Calculated properties

When Ir2CuAl in Fm-3m is calculated with GGA-PBEsol, the transverse speed of sound in a polycrystal is 2.692 km/s and the elastic Debye temperature is 380.8 K.

We ran r²SCAN on delafossite AgAlO2 in R-3m (-1% biaxial strain in the (0001) plane) and found that its volume is 10.8 Å³/atom. Experiment gives unstrained AgAlO2 (P63/mmc) a volume of 11.09 Å³/atom (diffraction).